* GeHfN$_{4}$Sn$_{2}$ (space group Cm, No. 8): r²SCAN V/N 15 Å³ per atom
* Pd$_{3}$Si$_{3}$Ti$_{2}$Zr (space group P3m1, No. 156): HSE06 V/N 17 Å³ per atom
* SeTeTi (space group F$\bar{4}$3m, No. 216): r²SCAN V/N 26 Å³ per atom
* AlC$_{2}$Ti$_{2}$V (space group P6$_{3}$mc, No. 186): PET-OMat-S (machine-learned potential) V/N 12 Å³ per atom
* Al$_{3}$PtRu$_{2}$ (space group P2/m, No. 10): HSE06 V/N 13 Å³ per atom
* GeTe$_{4}$Zn$_{2}$ (space group I$\bar{4}$, No. 82): SevenNet-l3i5 (machine-learned potential) V/N 31 Å³ per atom
* Ag$_{3}$Si$_{2}$ (space group R$\bar{3}$m, No. 166): WC V/N 16 Å³ per atom
* Se$_{2}$Te (space group C2, No. 5), -1% uniaxial strain along [010]: HSE06+D3 V/N 30 Å³ per atom
* AlGaN$_{4}$Sc$_{2}$ (space group P4/mmm, No. 123), at 3 GPa: PBEsol V/N 10 Å³ per atom
* Hf2SnSe4Te2 (space group C2/m): rVV10 V/N 29 Å³ per atom
* AgLaOS (space group Cmme, No. 67): vdW-DF2 V/N 21 Å³ per atom; vs lab value: AgLaOS (P4/nmm): volume 18.74 Å³/atom (diffraction)
* CuF$_{3}$ (space group P6$_{3}$22, No. 182), -2% biaxial strain in the (10-10) plane: PBEsol V/N 10 Å³ per atom